Computed values

LDA gives Sr₂CoZnO₂Se₂ (P3m1, #156) a highest spin magnetic moment among all atomic sites of 2.214 μ_B.
vdW-DF-cx predicts that BaVI₄ (P2/m, #10) has a highest spin magnetic moment among all atomic sites of 2.820 μ_B.
BLYP gives TaMnIr2 (P4/mmm) (spins up-up-down) a highest spin magnetic moment among all atomic sites of 2.699 μ_B.
MS0 gives C₈H₂₈F₁₀N₄O₂Ti₂ (P2₁/c, #14) (pressurized to 2.5 GPa) (remark: not the ground state) a highest spin magnetic moment among all atomic sites of 0.000 μ_B.
HSE06 predicts that Pb2NiWO6 (C2/m) has a highest spin magnetic moment among all atomic sites of 1.750 μ_B.
HSE06 gives cesium hexabromouranate(IV) (Fm-3m, #225) a highest spin magnetic moment among all atomic sites of 1.960 μ_B.
HSE12s predicts that MgHgMn2Te4 (R3m) (remark: not the ground state) has a highest spin magnetic moment among all atomic sites of 4.767 μ_B.
rev-vdW-DF2 gives Ge₂Cu₃ZnO₆ (P4mm, #99) (cell parameters taken from Ge₂Sn₃ZnO₆) (remark: doubtful) a highest spin magnetic moment among all atomic sites of 0.150 μ_B.
r2SCAN predicts that H₄MnAs₃NS₆ (R3, #146) (under biaxial strain of +2.25% in the (0001) plane, other dimensions fixed) has a highest spin magnetic moment among all atomic sites of 4.466 μ_B, an E(ε) − E(0) of 3.939 meV/atom and a mean in-plane stress (negative in compression) of 1.437 GPa.
LAK predicts that double perovskite Ba₂LuRuO₆ has a highest spin magnetic moment among all atomic sites of 2.026 μ_B. As measured, it has an ordered moment of 2.06 μB (powder, for Ru, neutron diffraction).
r2SCAN predicts that BaLa₂FeO₆ (R-3, #148) (cell parameters taken from BaSc₂FeO₆) has a highest spin magnetic moment among all atomic sites of 1.821 μ_B.
HSE06 gives SrBi₃Fe₃TiO₁₂ (R3, #146) a highest spin magnetic moment among all atomic sites of 4.168 μ_B.
r2SCAN gives La₆IrO₁₂ (R-3, #148) (+2% equibiaxial strain in (0001)) a highest spin magnetic moment among all atomic sites of 1.661 μ_B, a median of the energy distribution of optical transitions of 6.870 eV, an E(ε) − E(0) of 8.129 meV/atom and a mean in-plane stress (negative in compression) of 4.133 GPa.
HSE06 gives Ruddlesden–Popper La₃Co₂O₇ (remark: doubtful) a highest spin magnetic moment among all atomic sites of 0.579 μ_B.
SCAN gives β-manganese dioxide (P4₂/mnm, #136) a highest spin magnetic moment among all atomic sites of 2.601 μ_B. In the lab, it shows an ordered moment of 2.34 μB (rutile, for Mn, neutron scattering).
HSE06 gives Ca₂CuWO₆ (C2/m, #12) a highest spin magnetic moment among all atomic sites of 0.757 μ_B.
MS2 predicts that MnTiCl₆ (R-3, #148) (applied [11-20]–[0001] shear of +3.38%) has a highest spin magnetic moment among all atomic sites of 4.373 μ_B.
HSE06 predicts that RbLi₂CrO₄ (I-42m, #121) (ferromagnetic order) has a highest spin magnetic moment among all atomic sites of 0.979 μ_B.
WC gives KCrTeO₆ (P312, #149) (pressurized to 5 GPa) a highest spin magnetic moment among all atomic sites of 0.949 μ_B.
PBEsol predicts that LaEuTi2O6 (P4/mmm) has a highest spin magnetic moment among all atomic sites of 6.560 μ_B.
TASK gives lanthanum gadolinium oxide (P2/c, #13) a highest spin magnetic moment among all atomic sites of 6.748 μ_B.
r²SCAN+rVV10 gives FeTeBr (R3m, #160) (remark: not the ground state; doubtful: it relaxed to a cell whose proportions differ from the given one's by over 8%) a highest spin magnetic moment among all atomic sites of 3.432 μ_B.
MS1 predicts that Cs5CoSO2 (P4/mmm) has a highest spin magnetic moment among all atomic sites of 1.780 μ_B.
PBEsol gives Sn₂MnTe₂F₂ (P-4m2, #115) a highest spin magnetic moment among all atomic sites of 3.950 μ_B.
SCAN gives RuAgF₆ (R-3, #148) (-1.2% uniaxial deformation along [0001]) (remark: doubtful: the run may have ended in a false, metastable or unconverged electronic or spin state) a highest spin magnetic moment among all atomic sites of 0.371 μ_B.
HSE06 predicts that Ba3FeTa2O9 (P-3m1) (+1.5% biaxial strain in the (0001) plane) has a highest spin magnetic moment among all atomic sites of 3.700 μ_B.
PBEsol gives Cd₂NiO₃ (P-3m1, #164) (up-up-down-down spin configuration) a highest spin magnetic moment among all atomic sites of 1.480 μ_B, a magnetic energy difference E − E(FM start) of 13.00 meV per Ni atom and a density of states within about 0.4 eV of the Fermi energy of 0.255 states/eV per atom.
r2SCAN gives Gd₃SbO₃ (C2/m, #12) (pressurized to 5 GPa) (remark: not the ground state) a highest spin magnetic moment among all atomic sites of 6.911 μ_B.
r2SCAN gives cobalt thiogallate (I-4, #82) (up-up-down spin configuration) a highest spin magnetic moment among all atomic sites of 2.411 μ_B and an energy relative to the state initialized with parallel spins of -0.251 meV per Co atom.
sX-LDA predicts that Ba₂SrRuSe₆ (R-3, #148) has a highest spin magnetic moment among all atomic sites of 2.371 μ_B.
SCAN gives Li₂MnCl₄ (I-4, #82) a highest spin magnetic moment among all atomic sites of 4.387 μ_B.
PBE0 gives LaCrCl₂F₄ (I4/mmm, #139) (ferromagnetic (001) planes stacked antiferromagnetically) a highest spin magnetic moment among all atomic sites of 2.577 μ_B.